defect chalcopyrite cadmium gallium telluride (-0.75% axial strain in the [001] direction) was studied in DFT-PBEsol, where its average volume per atom equals 31 A^3/atom. Experiment gives unstrained CdGa2Te4 (I-4) a volume of 31.32 Å³/atom (diffraction). Mg2Cd3S4Se (space group R3m) was studied in DFT-PBE, where its average volume per atom equals 26 A^3/atom. TiZr2Ta5Si4 (space group No. 35) (-3% axial strain in the [010] direction) was studied in DFT-r2SCAN, where its average volume per atom equals 16 A^3/atom. Within PET-OMat-S (machine-learned potential), IrCoGeSi (space group No. 4) (+2% axial strain in the [001] direction) is found to have an average volume per atom of 13 A^3/atom. Within DFT-PBE, La2ScAlO6 (space group R-3) (+1.6% biaxial strain in the (0001) plane) is found to have an average volume per atom of 13 A^3/atom. CuAs2 (space group No. 58) was studied in DFT (LDA), where its average volume per atom equals 17 A^3/atom. Within PBE+D3(BJ), NbWSSe3 (space group No. 156) ((0001) in-plane biaxial strain of +2%) is found to have an average volume per atom of 20 A^3/atom. GeSb2Se4 (space group No. 119) (pressure: 0.5 GPa) was studied in DFT-r2SCAN, where its average volume per atom equals 26 A^3/atom. Within SevenNet-0 (machine-learned potential), MnFeSn4 (space group No. 97) is found to have an average volume per atom of 19 A^3/atom. Within DFT-PBE, Zr2HfO6 (space group No. 164) is found to have an average volume per atom of 11 A^3/atom. Within MACE-MPA-0 (machine-learned potential), Hf3Ru3BiAs2 (space group P3) is found to have an average volume per atom of 18 A^3/atom. iron (Fe) (space group No. 225) was studied in DFT (LDA) (remark: doubtful), where its average volume per atom equals 10 A^3/atom. In experiments on it, the volume is 11.58 Å³/atom (diffraction). Within DFT-PBE, InBPAs (space group Pmm2) is found to have an average volume per atom of 19 A^3/atom. Within DFT-PBEsol, Sr2SnTiO6 (space group P4/mmm) is found to have an average volume per atom of 13 A^3/atom. Ti2Nb2CoRu3 (space group No. 69) was studied in PET-OMat-S (machine-learned potential), where its average volume per atom equals 15 A^3/atom. GeSi3O8 (space group C2/m) (+2% uniaxial strain along [001]) was studied in DFT-PBEsol, where its average volume per atom equals 8 A^3/atom.